Formula, Space group, expt., Method, Result
TaWV2S8, P3m1, -, HSE06+D3(BJ), net magnetization 0.2 μ_B/atom
AuInSn, P63mc, -, r2SCAN, E_form -0.1 eV atom⁻¹
C54 titanium disilicide, -, volume 14.14 Å³/atom (diffraction), r2SCAN+rVV10, average volume per atom 14 Å³ per atom
Cd4 Hg3 Mg1 Te8, "P3m1, trigonal", -, HSE06, "calculated direct gap E_g,dir 0.776 eV"